First-principles data

At the r2SCAN level, the (010) surface of In2GaAlAs4 (Cm) (10.4 Å film) shows a theoretical bandgap of 1.11 eV. According to PBEsol+D3(BJ), BaAg2SnS4 (001) (I222) (12.5-Å-thick slab) has a theoretical bandgap of 0.95 eV. As measured, bulk BaAg2SnS4 (I222) has a band gap of 1.77 eV (powder, UV-Vis-NIR diffuse reflectance). At the PBEsol level, monoclinic Cu2GeS3 (remark: doubtful: the gap is so narrow that the bands may be crossed or inverted) shows a theoretical bandgap of 0.13 eV. In experiments on it, the band gap is 1.59 eV (exciton photoluminescence). At the HSE06@PBE level, B3NP2 (Imm2) shows a theoretical bandgap of 1.52 eV. At the LDA level, a two-dimensional (2D) nanosheet of HfSSe (P2/m) (2-layer slab) shows a theoretical bandgap of 0.50 eV. According to HSE06, anatase TiO2 (I41/amd) has a theoretical bandgap of 3.57 eV. Experiment gives TiO2 (I41/amd) a band gap of 3.2 eV (anatase, bulk). According to HSE06, alpha-BeCl2 has a theoretical bandgap of 7.90 eV. At the WC level, the (110) surface of B2 ScAl (Pm-3m) (21.3 Å film) shows a theoretical bandgap of 0.00 eV. At the LDA level, Y2ScTl9 (P-3m1) shows a theoretical bandgap of 0.00 eV. According to PBEsol, ScCoTe (F-43m) has a theoretical bandgap of 0.89 eV. According to RPBE, zinc blende Si0.5Ge0.5 (F-43m) has a theoretical bandgap of 0.69 eV. As measured, Si0.5Ge0.5 (alloy, amorphous) has an optical gap of 1.43 eV (film, hydrogenated a-Si,Ge:H, about 50 at.% Ge, magnetron sputtered, Tauc plot). At the HSE06 level, AgLiSe (F-43m) shows a theoretical bandgap of 1.20 eV. At the HSE06@PBE level, ordered Ga0.2Al0.8As (100) (Imm2) (4.0-Å-thick slab) shows a theoretical bandgap of 2.52 eV. According to HSE06@PBE, double perovskite Sr2MgWO6 (I4/m) has a theoretical bandgap of 4.80 eV. Measurements on it find an optical gap of 3.6 eV (at room temperature, from the onset of optical absorption). At the LDA level, ordered Al0.5In0.5 (101) (P4/mmm) (12.9-Å-thick slab) shows a theoretical bandgap of 0.00 eV. According to HSEsol, the (11-20) surface of MgZnNF (P-6m2) (5.3 Å film) has a theoretical bandgap of 2.43 eV.